Bi4STeSe4 (Cm, #8)
functional: HSE06+D3
density: 7.333 g/cm³
mean distance to the nearest neighbour: 2.860 Å
lattice constant a: 20.05 Å
lattice constant b: 4.151 Å
lattice constant c: 7.179 Å
β of the conventional cell: 96.40 °

intermetallic Y4CoNi2Ga (Pmm2, #25)
functional: PBEsol
density: 6.207 g/cm³
mean distance to the nearest neighbour: 2.663 Å
lattice constant a: 3.757 Å
lattice constant b: 4.142 Å
lattice constant c: 10.35 Å
mean distance from Co to its 2 nearest neighbours: 2.456 Å

Sc4HfZr3Ir4Co4 (P-43m, #215)
functional: PBEsol
density: 10.57 g/cm³
mean distance to the nearest neighbour: 2.747 Å
lattice constant a: 6.358 Å
mean distance from Hf to its 8 nearest neighbours: 2.741 Å
mean distance from Zr to its 8 nearest neighbours: 2.757 Å

Cs2PbGe2Te4 (C2/m, #12)
functional: HSE06
density: 5.486 g/cm³
mean distance to the nearest neighbour: 3.032 Å
lattice constant a: 18.55 Å
lattice constant b: 4.308 Å
lattice constant c: 9.576 Å
β of the conventional cell: 116.8 °

Ba2Mg4Te5S (C2)
functional: HSE06
density: 4.595 g/cm³
mean distance to the nearest neighbour: 2.833 Å
lattice constant a: 7.326 Å
lattice constant b: 14.58 Å
lattice constant c: 7.314 Å
β of the conventional cell: 105.4 °

cadmium mercury vanadium oxide (CdHgV2O6) (P1, #1)
functional: rev-vdW-DF2
density: 5.552 g/cm³
mean distance to the nearest neighbour: 1.845 Å
lattice constant a: 3.585 Å
lattice constant b: 5.473 Å
lattice constant c: 8.277 Å
mean distance from Hg to its nearest neighbour: 2.416 Å

intermetallic Fe9Al2Ga (P-3m1, #164)
functional: r2SCAN
density: 7.171 g/cm³
mean distance to the nearest neighbour: 2.571 Å
lattice constant a: 5.152 Å
lattice constant c: 6.309 Å
mean distance from Ga to its 12 nearest neighbours: 2.576 Å
mean distance from Al to its 12 nearest neighbours: 2.576 Å

scandium silver hafnium sulfide (ScAgHfS4) (Imma, #74)
functional: HSE06
density: 4.971 g/cm³
mean distance to the nearest neighbour: 2.525 Å
lattice constant a: 7.525 Å
lattice constant b: 7.607 Å
lattice constant c: 10.73 Å
mean distance from Hf to its 6 nearest neighbours: 2.546 Å

sodium lithium vanadium selenide (NaLiV2Se4) (C2/m, #12)
functional: HSE06
density: 5.289 g/cm³
mean distance to the nearest neighbour: 2.564 Å
mean distance from Se to its 3 nearest neighbours: 2.490 Å

Rb3RhClF5 (Cm, #8)
functional: HSE06
density: 3.225 g/cm³
mean distance to the nearest neighbour: 2.252 Å
lattice constant a: 11.30 Å
lattice constant b: 6.433 Å
lattice constant c: 7.046 Å
β of the conventional cell: 100.0 °

Nb12Ga6BC5 (P-31m)
functional: r2SCAN
density: 7.630 g/cm³
mean distance to the nearest neighbour: 2.346 Å
lattice constant a: 5.454 Å
lattice constant c: 13.55 Å
mean distance from C to its 6 nearest neighbours: 2.187 Å
mean distance from B to its 6 nearest neighbours: 2.223 Å

barium manganese rhodium arsenide (BaMnRhAs2) (I-4m2, #119)
functional: PBEsol
density: 7.254 g/cm³
mean distance to the nearest neighbour: 2.611 Å
mean distance from As to its 4 nearest neighbours: 2.425 Å

calcium cobalt tungsten oxide (Ca2CoWO6) (Fm-3m, #225)
functional: r2SCAN
density: 5.887 g/cm³
mean distance to the nearest neighbour: 2.087 Å
lattice constant a: 7.790 Å
mean distance from Ca to its 12 nearest neighbours: 2.754 Å

intermetallic Hf3CoNi2Al3 (P-62m, #189)
functional: r2SCAN
density: 9.518 g/cm³
mean distance to the nearest neighbour: 2.549 Å
lattice constant a: 6.776 Å
lattice constant c: 3.478 Å
mean distance from Hf to its 11 nearest neighbours: 2.840 Å

Ga6Al2P4SbAs3 (Cm)
functional: HSE06
density: 4.396 g/cm³
mean distance to the nearest neighbour: 2.400 Å
lattice constant a: 13.06 Å
lattice constant b: 7.933 Å
lattice constant c: 9.473 Å
β of the conventional cell: 133.5 °

In2Ga2Te5S (Cm)
functional: r²SCAN+D3(BJ)
density: 5.633 g/cm³
mean distance to the nearest neighbour: 2.606 Å
lattice constant a: 21.68 Å
lattice constant b: 4.123 Å
lattice constant c: 6.883 Å
β of the conventional cell: 95.28 °

intermetallic Mn2Co4ZnIn (P4/mmm, #123)
functional: PBEsol
density: 9.188 g/cm³
mean distance to the nearest neighbour: 2.462 Å
mean distance from Zn to its 8 nearest neighbours: 2.433 Å
mean distance from In to its 8 nearest neighbours: 2.549 Å

titanium vanadium nitride (TiV3N2) (Imma, #74)
functional: r2SCAN
density: 5.751 g/cm³
mean distance to the nearest neighbour: 1.970 Å
lattice constant a: 5.839 Å
lattice constant b: 6.625 Å
lattice constant c: 6.829 Å
mean distance from Ti to its 3 nearest neighbours: 2.046 Å

intermetallic Zr6Co6LiNi2 (Immm, #71)
functional: r2SCAN
density: 7.512 g/cm³
mean distance to the nearest neighbour: 2.421 Å
lattice constant a: 5.123 Å
lattice constant b: 7.418 Å
lattice constant c: 11.93 Å
mean distance from Li to its 4 nearest neighbours: 2.452 Å

hafnium zirconium ruthenium sulfide (HfZr5RuS) (P1, #1)
functional: r2SCAN
density: 7.606 g/cm³
mean distance to the nearest neighbour: 2.501 Å
lattice constant a: 5.241 Å
lattice constant b: 5.922 Å
lattice constant c: 5.924 Å
mean distance from Zr to its nearest neighbour: 2.516 Å

Hg2Mg3STe2Se2 (Pm)
functional: r2SCAN
density: 5.181 g/cm³
mean distance to the nearest neighbour: 2.615 Å
lattice constant a: 7.570 Å
lattice constant b: 4.387 Å
lattice constant c: 17.91 Å
β of the conventional cell: 97.82 °

intermetallic ZrMnZn2Cu2 (Imm2, #44)
functional: PBEsol
density: 8.008 g/cm³
mean distance to the nearest neighbour: 2.579 Å
lattice constant a: 4.915 Å
lattice constant b: 4.931 Å
lattice constant c: 6.912 Å
mean distance from Zn to its 6 nearest neighbours: 2.457 Å

La4Ir8Si7Ge (I-42m, #121)
functional: r2SCAN
density: 11.05 g/cm³
mean distance to the nearest neighbour: 2.595 Å
lattice constant a: 5.959 Å
lattice constant c: 20.00 Å
mean distance from Ge to its 4 nearest neighbours: 2.501 Å
mean distance from Si to its 4 nearest neighbours: 2.455 Å

Na2Li2ZrS2O2 (C2/m)
functional: HSE06
density: 3.036 g/cm³
mean distance to the nearest neighbour: 2.189 Å
lattice constant a: 11.93 Å
lattice constant b: 3.394 Å
lattice constant c: 8.291 Å
β of the conventional cell: 126.3 °

Cs2KRbTe2Se4 (Cm, #8)
functional: HSE06
density: 4.203 g/cm³
mean distance to the nearest neighbour: 2.973 Å
lattice constant a: 11.23 Å
lattice constant b: 8.192 Å
lattice constant c: 8.254 Å
β of the conventional cell: 90.17 °

LuAlH5F (I4mm, #107)
functional: HSE06
density: 3.441 g/cm³
mean distance to the nearest neighbour: 1.765 Å
lattice constant a: 5.305 Å
lattice constant c: 7.749 Å
mean distance from H to its nearest neighbour: 1.704 Å

LiNbO3-type ZnSnO3 (R3c)
functional: HSE06
density: 6.869 g/cm³
mean distance to the nearest neighbour: 2.006 Å
lattice constant a: 5.264 Å
lattice constant c: 14.03 Å
mean distance from Zn to its 3 nearest neighbours: 1.998 Å
lab value: a = 5.262, c = 14.003 Å (powder)

CdCuBi4S8 (C2/m)
functional: r2SCAN
density: 6.209 g/cm³
mean distance to the nearest neighbour: 2.537 Å
lattice constant a: 12.89 Å
lattice constant b: 3.990 Å
lattice constant c: 14.68 Å
β of the conventional cell: 116.0 °

Li4Y3LuPt4Ge4 (P-43m)
functional: HSE06
density: 9.446 g/cm³
mean distance to the nearest neighbour: 2.786 Å
lattice constant a: 6.470 Å
mean distance from Lu to its 8 nearest neighbours: 2.772 Å
mean distance from Y to its 8 nearest neighbours: 2.811 Å

TiSi3O8 (Immm, #71)
functional: r2SCAN
density: 4.252 g/cm³
mean distance to the nearest neighbour: 1.784 Å
lattice constant a: 5.516 Å
lattice constant b: 6.011 Å
lattice constant c: 6.128 Å
mean distance from Ti to its 6 nearest neighbours: 1.917 Å

SnGe3S4Se2Te2 (Cm, #8)
functional: r²SCAN+D3(BJ)
density: 4.920 g/cm³
mean distance to the nearest neighbour: 2.406 Å
lattice constant a: 12.41 Å
lattice constant b: 6.874 Å
lattice constant c: 9.179 Å
β of the conventional cell: 130.8 °

cobalt zinc cadmium silicide (Co8ZnCdSi6) (R3, #146)
functional: PBEsol
density: 7.499 g/cm³
mean distance to the nearest neighbour: 2.295 Å
lattice constant a: 6.258 Å
lattice constant c: 16.02 Å
mean distance from Zn to its 13 nearest neighbours: 2.570 Å
mean distance from Cd to its 13 nearest neighbours: 2.632 Å